DFT results

Formula & Space group & Case & experimental value & Functional & Remark & Result \\
\hline
Ga4Se3S & P3m1 & neutral H interstitial, 32-atom cell, from the pure elements & - & r2SCAN+D3(BJ) & doubtful: it includes the strain energy of another functional's geometry & energy of formation 1.67 eV \\
YLu3O6 & Cm & - & - & r²SCAN & - & ε(0) 19.8 \\
cadmium dichloride & R-3m & 2D form, 1 layer & - & r2SCAN+D3(BJ) & - & average electron effective mass 0.47 mₑ \\
WMoS2Se2 & Pm & 2D form, 1 layer & WMoS2Se2 (alloy, P63/mmc): optical gap 1.74 eV (nanostructure, UV-Vis absorbance) & PBE0@PBE & - & calculated smallest direct gap 2.934 eV \\
rocksalt lead sulphide & - & neutral S-on-Pb antisite defect, 32-atom cell & - & PBEsol & doubtful: the moment doesn't fit the electron count, so bands are partly filled on this k-mesh & net μ_spin per cell 1.72 μB; largest atomic spin magnetic moment 0.405 μB \\
AuCuSn2(10-10) surface & P-3m1 & 11.0 Å film & - & PBEsol & - & average nearest-neighbor distance 2.643 Å; film thickness (nucleus to nucleus) 9.404 Å; closest atom–atom distance 2.612 Å \\
hcp lanthanum metal(0001) surface & P63/mmc & 11.9 Å film & - & rev-vdW-DF2 & doubtful: it includes the strain energy of another functional's geometry & γ_surf 0.83 J m-2 \\
TiSSe & - & Te substituting for S in a sheet, 1 in 12 & - & PBEsol & - & a-axis length 3.426 Å; thickness t measured between outermost atomic centres 3.438 Å; doped-site bond distance d_avg, averaged over the 3 nearest neighbours 2.745 Å; relative change in area per atom 0.754 % \\
zinc-blende ZnS & F-43m & (110) surface, 9.6 Å film & ionisation energy 7.5 eV ((110) face, photoemission) & PBE & - & VBM depth below vacuum 6.06 eV \\
NaLiTa2O6 & R3 & neutral He interstitial, 40-atom cell & - & r²SCAN & - & displacement d_max of the most displaced host atom 0.133 Å \\
Ta3Nb2C5 & C2/m & neutral vacancy on the C sublattice (site 2 of 3), 30-atom cell & - & revTPSS & - & density of electronic states g(E) within roughly 0.4 eV on either side of the Fermi level 0.345 states/eV per atom \\
Pb2SSe & P4/nmm & (100) surface, 6.4 Å film & - & SevenNet-l3i5 (machine-learned potential) & - & γ_surf 0.42 J m-2 \\
NbSTe & R3m & sheet, 4 layers & - & optB86b-vdW & doubtful & work function 5.10 eV \\
Na2MgS2 & P-4m2 & - & - & LAK & - & calculated VBM–CBM gap 3.63 eV \\
W2Mo(010) surface & Cmmm & 19.1 Å film & - & MACE-MPA-0 (machine-learned potential) & - & γ_surf 3.68 J m-2 \\
PdNiGe2 & - & (100) slab, about 9 Å thick (on the ordered crystal's own axes), with Co for the outermost Ni & - & PBEsol & - & density of electronic states g(E) within roughly 0.2 eV on either side of the Fermi level 0.540 states/eV per atom \\